We ran r2SCAN meta-GGA on orthorhombic Cd<sub>3</sub>MnS<sub>4</sub> (space group Pmm2, no. 25) and found that its volume per atom is 24.4 Å^3/atom. When orthorhombic ordered W<sub>0.75</sub>Mo<sub>0.25</sub>Se<sub>2</sub> (space group Pmm2, no. 25) is calculated with PBE+D3(BJ), the d<sub>max</sub> from Se to its first coordination shell is 2.534 angstrom. In the lab, YAlO3 (orthorhombic, Pnma) shows a density of 5.35 g/cm³ (single crystal, undoped). We ran DFT (PBE) on rhombohedral YAlO<sub>3</sub> (space group R-3c, no. 167) and found that its lattice parameter a is 5.305 angstrom, its lattice parameter c is 12.75 angstrom, its ρ is 5.254 g cm⁻³ and its average distance from each atom to its closest neighbor is 1.975 angstrom. As measured, Mn6Ni16Si7 (Fm-3m) has a volume of 11.96 Å³/atom (diffraction). We ran DFT (PBE) on cubic Mn<sub>6</sub>Ni<sub>16</sub>Si<sub>7</sub> (space group Fm-3m, no. 225) and found that its volume per atom is 11.7 Å^3/atom. When trigonal ZrTa (space group P-3m1, no. 164) is calculated with EAM (force field) (remark: doubtful: it relaxed to a cell whose proportions differ from the given one's by over 8%; without LO-TO splitting), the maximum zone-center phonon frequency (no LO-TO splitting) is 178 cm-1. We ran DFT (PBE) on monoclinic HfNb<sub>3</sub> (space group P2/m, no. 10) and found that its volume per atom is 19.1 Å^3/atom. We ran SevenNet-0 (machine-learned potential) on Sc2Y3GaN6 (space group P4mm) and found that its lowest q = 0 optical phonon frequency ν<sub>opt</sub> (minus sign if imaginary) is -193.4 cm-1. When LiAgH2O2 (space group Pma2) is calculated with SevenNet-0 (machine-learned potential) (remark: doubtful: it relaxed to a cell whose proportions differ from the given one's by over 8%), the lowest q = 0 optical phonon frequency ν<sub>opt</sub> (minus sign if imaginary) is 43.99 cm-1. We ran DFT (PBEsol) on α-quartz SiO<sub>2</sub> (space group P3<sub>1</sub>21, no. 152) (-1% biaxial strain in the (0001) plane) and found that its strain along the (0001) plane normal is 0.203 %. Measurements on RuSi (P213) find a band gap of 0.31 eV (activated resistivity). We ran WC on FeSi-type RuSi and found that its theoretical bandgap is 0.22 eV. We ran DFT (PBEsol) on trigonal GaAl<sub>2</sub> (space group P-3m1, no. 164) and found that its density of states N(E) averaged over approximately E<sub>F</sub> ± 0.2 eV is 0.384 states/eV per atom and its average electron speed at the Fermi level is 13.64 10⁵ m/s. When trigonal AlB<sub>5</sub>N<sub>5</sub>P (space group P3m1, no. 156) is calculated with PBE+D3(BJ), the theoretical bandgap is 0.00 eV. We ran DFT (PBE) on orthorhombic Ni<sub>3</sub>Au<sub>3</sub>Sn<sub>2</sub> (space group Pmm2, no. 25) and found that its ΔH<sub>f</sub> is -0.02 eV/atom. We ran GFN1-xTB (tight binding) on orthorhombic Ge<sub>5</sub>Si (space group Imm2, no. 44) (-2% uniaxial strain along [100]) (remark: without LO-TO splitting) and found that its maximum zone-center phonon frequency (no LO-TO splitting) is 324 cm-1. When cubic BN (+2% biaxial strain in the (001) plane, other dimensions held) is calculated with DFT (PBE), the strain energy per atom is 13.24 meV per atom and the average in-plane stress (tensile positive) is 17.55 GPa. We ran DFT (PBEsol) on orthorhombic MgHgZnTe<sub>3</sub> (space group C222, no. 21) and found that its ΔH<sub>f</sub> is -0.44 eV/atom. When AlPS4 (space group P-42c) is calculated with rev-vdW-DF2, the lowest q = 0 optical phonon frequency ν<sub>opt</sub> (minus sign if imaginary) is 67.92 cm-1. We ran r2SCAN meta-GGA on a two-dimensional structure of ordered W<sub>0.5</sub>Mo<sub>0.5</sub>Se<sub>2</sub> (+1% biaxial strain in its plane) and found that its CBM effective mass is 0.39 m_0. When rhombohedral IrFe (space group R-3m, no. 166) is calculated with DFT (PBE), the density of states N(E) averaged over approximately E<sub>F</sub> ± 0.4 eV is 0.924 states/eV per atom and the maximum local spin moment is 2.360 μ_B. We ran r2SCAN meta-GGA on orthorhombic ordered PbS<sub>0.5</sub>Se<sub>0.25</sub>Te<sub>0.25</sub> (space group Pmm2, no. 25) (at 1 GPa) and found that its theoretical smallest direct gap is 0.617 eV. In the lab, unstrained CuMnO2 (triclinic, magnetically ordered, P-1) shows an ordered moment of 3.05 μB (powder, for Mn, earlier neutron diffraction). When CuMnO2 (space group P-1) (+1.2% biaxial strain in the (100) plane) is calculated with vdW-DF-cx, the directionally averaged hole effective mass (harmonic mean) is 2.006 m_0, the maximum local spin moment is 3.487 μ_B, the strain energy per atom is 2.120 meV per atom and the average in-plane stress (tensile positive) is 2.518 GPa. When trigonal ZnNiBi<sub>2</sub> (space group P-3m1, no. 164) is calculated with WC, the density of states N(E) averaged over approximately E<sub>F</sub> ± 0.2 eV is 0.460 states/eV per atom and the average electron speed at the Fermi level is 6.220 10⁵ m/s. We ran DFT (PBE) on trigonal CrMoN<sub>2</sub> (space group P-3m1, no. 164) (remark: doubtful) and found that its ΔH<sub>f</sub> is -0.45 eV/atom. When trigonal Al<sub>2</sub>Te<sub>3</sub> (space group P-3m1, no. 164) is calculated with PBE+D3(BJ), the density of states N(E) averaged over approximately E<sub>F</sub> ± 0.2 eV is 0.345 states/eV per atom. We ran DFT (PBE) on tetragonal Fe<sub>2</sub>CoSi (space group P4/mmm, no. 123) and found that its volume per atom is 11.2 Å^3/atom. We ran DFT (PBEsol) on cubic CuV<sub>2</sub>Se<sub>4</sub> (space group Fd-3m, no. 227) and found that its ΔH<sub>f</sub> is -0.56 eV/atom. We ran PET-OMat-S (machine-learned potential) on GeSi3 (space group R3m) (-2% biaxial strain in the (0001) plane) and found that its volume per atom is 20.5 Å^3/atom. We ran vdW-DF-cx on orthorhombic Re<sub>2</sub>FeCu (space group Pmm2, no. 25) (-2.4% uniaxial strain along [001]) and found that its magnetization M is 0.34 Bohr magnetons per atom. Experimentally, CsCuCl3 (P63/mmc) has a = 7.245, c = 6.15 Å (α, hexagonal perovskite, 466 K). We ran DFT (PBEsol) on hexagonal CsCuCl<sub>3</sub> (space group P6<sub>3</sub>/mmc, no. 194) and found that its ρ is 3.950 g cm⁻³, its average distance from each atom to its closest neighbor is 2.638 angstrom, its lattice parameter a is 7.077 angstrom, its lattice parameter c is 5.869 angstrom and its average distance from the Cl site to its 2 nearest neighbors is 2.412 angstrom. When cubic Co<sub>3</sub>Fe (space group Pm-3m, no. 221) (on the lattice of Pt3Fe) is calculated with DFT (PBE), the average electron speed at the Fermi level is 2.768 10⁵ m/s, the electron spin polarization in an energy window around E<sub>F</sub> is -73.20 % and the maximum local spin moment is 2.936 μ_B. We ran PET-OMat-S (machine-learned potential) on hexagonal GdInPb (space group P6<sub>3</sub>/mmc, no. 194) (remark: without LO-TO splitting) and found that its maximum zone-center phonon frequency (no LO-TO splitting) is 119 cm-1. When ScSn3As4 (space group Pm-3m) is calculated with DFT (PBE), the density of states N(E) averaged over approximately E<sub>F</sub> ± 0.2 eV is 0.282 states/eV per atom, the modulus of rigidity (Hill average) is 39.06 GPa, the Young's modulus E in the Hill approximation is 98.75 GPa, the elastic constant C<sub>11</sub> is 161.2 GPa, the elastic constant C<sub>12</sub> is 24.08 GPa and the elastic constant C<sub>44</sub> is 26.31 GPa.